| compound | space group | system | theory | remark | result | expt. |
|---|---|---|---|---|---|---|
| 2H-MoTe<sub>2</sub> | - | (0001) in-plane biaxial strain of -3% | DD-r2SCANH | - | theoretical minimum direct energy gap 1.534 eV | MoTe2 (P63/mmc): smallest direct gap 1.06 eV (roughly, as the A exciton's energy, at an unstated temperature, by spectroscopic ellipsometry, on exfoliated multilayer flakes) |
| Mn2 Y1 Zn1 | R3m | - | MACE-MPA-0 (machine-learned potential) | - | cell volume per atom 18.0 A^3/atom | - |
| cubic Laves phase NbCr<sub>2</sub> | - | - | SevenNet-l3i5 (machine-learned potential) | - | wavenumber of the lowest-lying optical phonon at the Brillouin zone centre (negative if imaginary) 160.4 cm^-1 | - |
| Ru<sub>2</sub>SiP | P4/mmm | - | DFT-r2SCAN | doubtful | Fermi velocity averaged over the Fermi surface 4.914 10⁵ m/s | - |
| ThOsH6 | R-3m | - | DFT-r2SCAN | - | theoretical E<sub>g</sub> 2.42 eV | - |
| TiNbRu2 | Cmcm | - | DFT-PBEsol | - | E<sub>f</sub> -0.46 eV atom⁻¹ | - |
| Sn2Si3Se6 | C2 | - | DFT-r2SCAN | without LO-TO splitting | top zone-centre optical mode 304 cm^-1 | - |
| tetragonal H<sub>4</sub>NBr | - | +1.5% strain along [100], no Poisson relaxation | r2SCAN+D3(BJ) | - | wavenumber of the lowest-lying optical phonon at the Brillouin zone centre (negative if imaginary) 71.33 cm^-1 | - |
| MgAlBF<sub>8</sub> | Cm | - | rVV10 | - | m<sub>e</sub>* 0.61 m0 | - |
| Nb<sub>2</sub>SSe<sub>3</sub> | P3m1 | - | r2SCAN+D3(BJ) | - | wavenumber of the lowest-lying optical phonon at the Brillouin zone centre (negative if imaginary) 27.96 cm^-1 | - |
| tetragonal AgInSe<sub>2</sub> | - | - | DFT-PBEsol | without LO-TO splitting | top zone-centre optical mode 203 cm^-1 | highest zone-centre phonon 219 cm⁻¹ (single crystal, polarised far-infrared reflectivity at room temperature) |
| AgGaS<sub>2</sub> | R3m | - | PET-MAD-S 1.6 (machine-learned potential) | - | E<sub>f</sub> -0.49 eV atom⁻¹ | AgGaS2 (I-42d): formation enthalpy -302.8 kJ/mol (298 K, EMF) |